crystal & symmetry & system & lab value & theory & remark & result \\
\hline
Sr & Fm-3m & - & volume = 56.32 Å³/atom (diffraction) & DFT-PBEsol & - & V/N 51.9 Å^3/atom \\
Ag2CrO4 & Pnma & geometry: r2SCAN & - & r2SCANh & - & calculated direct band gap 2.29 eV \\
Cr5B3 & I4/mcm & - & formation enthalpy = -248.9 kJ/mol (tetragonal, 298 K) & optB88-vdW & - & E_f -0.38 eV atom⁻¹ \\
MgAl2O4 spinel & Fd-3m & - & - & hybrid DFT (HSE06) & - & calculated direct band gap 7.20 eV \\
wolframite-type FeWO4 & - & - & - & optB88-vdW & in its own antiferromagnetic order & net spin moment 0.00 μB per atom \\
β-K2CrO4 & - & - & a = 7.663, b = 5.922, c = 10.388 Å (diffraction, on the paper's own axes) & r2SCAN+rVV10 & - & lattice parameter along the a axis 7.587 Å; b lattice parameter 5.771 Å; c 10.234 Å \\
Na2Be4(B2O5)(BO3)2 & P1 & geometry: r2SCAN & - & r2SCANh & - & calculated direct band gap 6.55 eV \\
rock-salt LiCl & Fm-3m & - & formation enthalpy = -408 kJ/mol, or -2.11 eV/atom (cubic) & r2SCAN+rVV10 & - & E_f -2.13 eV atom⁻¹ \\
CoGa2O4 & Imma & - & - & revPBE & - & V/N 10.8 Å^3/atom \\
YbB6 & Pm-3m & - & - & rev-vdW-DF2 & - & net spin moment 0.00 μB per atom \\
KV4O10 & Cmcm & - & - & PBE+D3 & in its own antiferromagnetic order & net spin moment 0.00 μB per atom \\
CeRu4Sb12 & Im-3 & - & - & optB86b-vdW & - & net spin moment 0.00 μB per atom \\
Cr2(SO4)3 & R-3 & - & - & HSE06+D3 & D3 may have made this false & calculated direct band gap 4.97 eV \\
BaH2 & Pnma & - & formation enthalpy = -172 kJ/mol (α, PbCl2 type, 298 K) & rev-vdW-DF2 & - & E_f -0.59 eV atom⁻¹ \\
half-Heusler TiCoSb & F-43m & - & - & DFT-PBEsol & - & V/N 16.4 Å^3/atom \\
CsGdCdSe3 & Cmcm & - & a = 4.278, b = 15.832, c = 11.155 Å (153 K, diffraction, on the paper's own axes) & HSE06+D3 & - & lattice parameter along the a axis 4.235 Å; b lattice parameter 15.449 Å; c 11.040 Å \\
Pt & - & - & shear modulus = 60.9 GPa (annealed), Young's modulus = 171 GPa (298 K, commercially pure), Poisson's ratio = 0.39 (298 K, annealed), C11 = 347 GPa (fcc), C12 = 251 GPa (cubic, single crystal, 298 K) & optB86b-vdW & - & modulus of elasticity in shear (isotropic) 55.7 GPa; polycrystalline elastic modulus E 156 GPa; aggregate Poisson's ratio 0.402; c11 327 GPa; c12 237 GPa; c13 237 GPa \\
antifluorite Li2O & - & - & bulk modulus = 82 GPa (300 K, from elastic constants by inelastic neutron scattering) & DFT-PBE & - & bulk modulus 80 GPa \\
orthorhombic SmCrO3 & - & - & a = 3.86 Å (perovskite, pseudocubic cell, on the paper's own axes) & PBE0 & - & lattice parameter along the a axis 5.521 Å; b lattice parameter 7.627 Å; c 5.338 Å \\
SrB6 & Pm-3m & geometry: r2SCAN & band gap = 1.0 eV (cubic hexaboride (CaB6 type), 20 K, ARPES) & hybrid DFT (HSE06) & - & calculated band gap 0.41 eV \\
NdB6 & Pm-3m & - & C44 = 59 GPa (single crystal, 200 K, ultrasonic) & r2SCANh & - & c33 492 GPa; c44 72.4 GPa; c66 72.4 GPa \\
Ir & - & - & C44 = 256 GPa (fcc, 298 K) & vdW-DF3-opt2 & - & c33 610 GPa; c44 267 GPa; c66 267 GPa \\
chalcopyrite CuAlS2 & - & - & - & revPBE+D3 & - & E_f -0.79 eV atom⁻¹ \\
Gd(NO3)(OH)2 & P2_1 & - & - & LAK & - & net spin moment 0.78 μB per atom \\
chalcopyrite CuGaSe2 & - & - & volume = 21.76 Å³/atom (293 K, diffraction) & rev-vdW-DF2 & - & V/N 22.3 Å^3/atom \\
corundum-type Co4Nb2O9 & - & - & ordered moment = 3 μB (for Co, 4.2 K) & revPBE & - & μ_spin(Co) 2.45 μ_B \\
LiH & Fm-3m & geometry: r2SCAN & - & r2SCAN0 & - & calculated direct band gap 5.09 eV \\
Ba2YbTaO6 & Fm-3m & - & - & PBE+D3 & - & E_f -3.11 eV atom⁻¹ \\
CaF2 & Fm-3m & - & highest zone-centre phonon = 323 cm⁻¹ (fluorite, single crystal, 300 K, Raman spectroscopy) & revPBE & without LO-TO splitting & highest optical phonon frequency at Γ 292 1/cm \\
Ni3Sn4 & C2/m & - & - & BEEF-vdW & - & bulk modulus 90 GPa \\
orthorhombic GdFeO3 & - & - & saturation moment per atom = 0.0098 μB (orthoferrite, in a saturating field, weak ferromagnetic moment of canted antiferromagnet) & optB86b-vdW & in its own antiferromagnetic order & net spin moment 0.00 μB per atom \\
ZnTa2O6 & P4_2/mnm & - & - & BLYP & - & ε∞ 5.52 \\